Computed values

formula	space group	system	observed	method	remark	average volume per atom [Å^3/atom]
MnNb2O6	C2/m	-	MnNb2O6 (Pbcn): volume 11.73 Å³/atom (diffraction)	CHGNet 0.3.0 (machine-learned potential)	-	13.2
Sc2PtPd	P4/mmm	-	-	DFT-LDA	-	16.8
MgYCu2	P63/mmc	-	-	DFT (PBEsol)	-	18.1
BaAg2SiS4	I222	-	-	HSE06 hybrid DFT	doubtful	23.3
L12 TiAl3	Pm-3m	-	-	SCAN	-	15.5
Ta2Sn2S7Se	P3m1	-	-	rev-vdW-DF2	-	21.6
GaAl2N2P	Cm	-1.2% isotropic strain within the (100) plane	-	r2SCAN meta-GGA	-	13.2
LaIn2BiTe4	P2/m	+2.4% isotropic strain within the (001) plane	-	SevenNet-l3i5 (machine-learned potential)	-	37.3